DFT results

r2SCAN gives Ag<sub>2</sub>K<sub>3</sub>(110) surface [C2/c, no. 15] a r²SCAN adsorption energy of H of -0.15 eV, a CO adsorption energy (r2SCAN) of -0.58 eV and an atomic hydrogen adsorption energy minus CO adsorption energy from the r²SCAN meta-GGA of 0.43 eV.
r2SCAN gives Ir<sub>2</sub>Ru(013) surface [Immm, no. 71] an E<sub>vac</sub> − E<sub>F</sub> of 5.34 eV.
HSE06 predicts that PbPtSe [P213] has a valence band complexity factor N<sub>v</sub>*K* from HSE06 of 7.0, a smallest eigenvalue of the HSE06 hole effective mass tensor of 0.27 mₑ, a largest principal hole effective mass (HSE06) of 0.27 mₑ, a min[E<sub>VB1</sub>(k) − E<sub>VB2</sub>(k)] for the top two valence bands near the VBM (HSE06) of 0.35 eV, an assured HSE06 complexity factor for holes of 7.0 and an assured m*<sub>DOS</sub>,h (HSE06) of 0.99 mₑ.
r2SCAN predicts that Cu<sub>6</sub>InZn [Pmm2, no. 25] has a mean atomic volume of 12.9 A^3/atom.
r2SCAN gives ScGaO3 [C2/m] (element: O, face: (0 1 0)) a formation energy of a surface O vacancy of 3.32 eV.
r2SCAN predicts that the (211) surface of Co2VGa [Fm-3m] has a surface energy of 2.79 J/m².
r2SCAN+rVV10 gives Rh<sub>3</sub>Te<sub>2</sub> [Cmcm, no. 63] a mean atomic volume of 17.8 A^3/atom. When it is measured, the volume is 17.70 Å³/atom (diffraction).
r2SCAN gives an isolated Au impurity in MoRu<sub>3</sub> [P6<sub>3</sub>/mmc, no. 194] an enthalpy of solution of Au of 0.32 eV, a dissolution energy of gold at saturation of 0.32 eV and an Au-induced volume change per dopant atom of 2.9 Å³.
r2SCAN predicts that AuGaO<sub>2</sub> [P6<sub>3</sub>/mmc, no. 194] has a mean atomic volume of 12.1 A^3/atom.
r2SCAN predicts that BCo<sub>2</sub>Fe<sub>2</sub>Sm [Cmm2, no. 35] has an elongation of the equilibrium morphology of 1.059, a flatness of the equilibrium crystal habit of 1.01, a Wulff-averaged surface energy of 2.14 J/m², a 5 nm particle formation energy of 0.029 eV per atom and an ECS sphericity of 0.97.
r2SCAN predicts that Au<sub>8</sub>CaPd<sub>4</sub> [I4/mmm, no. 139] has a mean atomic volume of 18.2 A^3/atom.
HSE06 predicts that BO<sub>6</sub>Sc<sub>3</sub> [Pnma, no. 62] has a computed bandgap energy of 6.10 eV.
r2SCAN+rVV10 gives a neutral sulfur-site vacancy (VS) in thio-LISICON Li<sub>4</sub>GeS<sub>4</sub> a net magnetic moment of the vacancy supercell relative to the pristine supercell of 0.00 Bohr magnetons.
r2SCAN predicts that CuMg2Nb2O8 [C2/c] has a mean atomic volume of 11.0 A^3/atom.
G0W0 with the Bethe-Salpeter equation (from r2SCAN) gives La<sub>4</sub>O<sub>12</sub>Ti<sub>3</sub> [R-3, no. 148] a computed optical energy gap from BSE on top of G0W0 of 4.39 eV, a G0W0-BSE energy of the first direct exciton of 4.39 eV and a computed exciton binding energy included in the optical gap of 0.51 eV. In experiments on it, the band gap is 3.95 eV (powder, diffuse reflectance onset).
HSE06+MBD-FI (on r2SCAN+rVV10's structures) gives KNH2 [P21/m] (scheme: MBD-FI, parts: layers) (remark: unreliable with an alkali metal) an exfoliation energy E<sub>exf</sub> from HSE06 with the MBD-FI dispersion correction of 26.9 meV/Å².